Calculated properties

* ordered Hg0.75Zn0.25Se0.5Te0.5(010) [Cm, #8], 6.6 Å thick layer: GGA-PBEsol surface energy γ 0.22 J m-2
* Al6NbHf [C2/m, #12], neutral Nb on the Hf site, 48-atom simulation cell: GGA-PBE density of electronic states g(E) within roughly 0.4 eV on either side of the Fermi level 0.256 states/eV per atom
* ScHf3N4 [Pm-3m, #221]: r²SCAN highest Γ-point phonon frequency of the simulation cell 512.1 cm⁻¹, energy relative to the composition-weighted average of HfN and ScN in their Fm-3m forms -53.83 meV per atom
* Hf3Zr2N5 [R-3m], neutral N vacancy (site 2 of 3), 30-atom cell: GGA-PBE mean outward displacement of first-shell atoms from the defect site 0.050 Å, maximum atomic displacement in the host lattice 0.062 Å
* half-Heusler yttrium platinum antimonide(110), 6.9 Å thick layer: r²SCAN surface energy γ 1.25 J m-2
* magnesium germanium nitride(11-20) [P3m1, #156], 4.9 Å thick layer: HSE06@PBE computed E_g^dir 1.852 eV; vs expt.: MgGeN2 (Pna21): band gap = 4.28 eV (film, optical transmittance)
* Nb [Im-3m], (001) surface, 14.7 Å film: WC computed E_gap 0.00 eV; vs expt.: bulk Nb (Im-3m): band gap = 0 eV (a metal, no gap)
* macedonite (lead titanium oxide), neutral Pb interstitial, 30-atom simulation cell: GGA-PBEsol maximum atomic displacement in the host lattice 1.020 Å
* PtCoSi2(100) [Pmn21, #31], 8.6 Å thick layer: r²SCAN workfunction 4.85 eV
* ordered Sn0.5Ge0.5SSe, 2D form: MS2 (remark: doubtful) electron affinity (EA) 5.69 eV
* C15 Zn2Hf [Fd-3m, #227]: DFT-LDA (remark: doubtful: the average over energy may be far from the value at the Fermi level itself, and can even change the other way) density of electronic states g(E) within roughly 0.4 eV on either side of the Fermi level 0.918 states/eV per atom
* MoNbO4 [P1, #1]: DFT-LDA computed E_gap 0.00 eV
* Zr2N(001) [P42/mnm, #136], 4.9 Å thick layer: GGA-PBE density of electronic states g(E) within roughly 0.2 eV on either side of the Fermi level 0.949 states/eV per atom
* ordered Hf0.25Zr0.5Ti0.25N [Cmmm, #65]: r²SCAN (remark: doubtful: it includes the strain energy of another functional's geometry) enthalpy of formation -1.95 eV/atom
* AlGaIn4N6(010) [Cm, #8], 15.3 Å thick layer: GGA-PBEsol surface energy γ 1.59 J m-2
* dinickel boride [I4/mcm, #140], Zn incorporated on the Ni sublattice, substitution level 1/16: r²SCAN density of electronic states g(E) within roughly 0.4 eV on either side of the Fermi level 0.519 states/eV per atom
* W3V [Fm-3m, #225]: GGA-PBEsol atomic volume 15.0 Å³/atom
* ZrCs2Br3I3 [R3m, #160]: PBE0 computed widest DOS gap near the Fermi level E_F 3.728 eV, computed energy of the lowest unoccupied state relative to the highest occupied state 3.728 eV
* SrBi2O6 [P-31m]: BLYP+D4 atomic volume 16.2 Å³/atom; vs expt.: volume = 15.77 Å³/atom (diffraction)
* fluorite-type Ga2Pt: GGA-PBE density of electronic states g(E) within roughly 0.2 eV on either side of the Fermi level 0.384 states/eV per atom, Fermi-surface average of v_F 10.54 10⁵ m/s
* cinnabar CdTe [P3121], (10-10) surface, 17.0 Å film: HSE06@PBE ionisation energy 4.95 eV; vs expt.: CdTe (F-43m): ionisation energy = 5.72 eV
* WAsBr, Te incorporated on the As sublattice in a sheet, +2% in-plane biaxial strain, 1 in 12 substituted: PET-OMAD-S (machine-learned potential) energy of substitution -0.08 eV
* BaSrTi2O6 [Amm2], neutral O vacancy (site 2 of 4), 30-atom cell: GGA-PBE mean outward displacement of first-shell atoms from the defect site 0.116 Å, maximum atomic displacement in the host lattice 0.135 Å
* ordered GaTe0.5Se0.5, 2D form: revPBE+D3(BJ) (remark: doubtful: it includes the strain energy of another functional's geometry) enthalpy of formation -0.33 eV/atom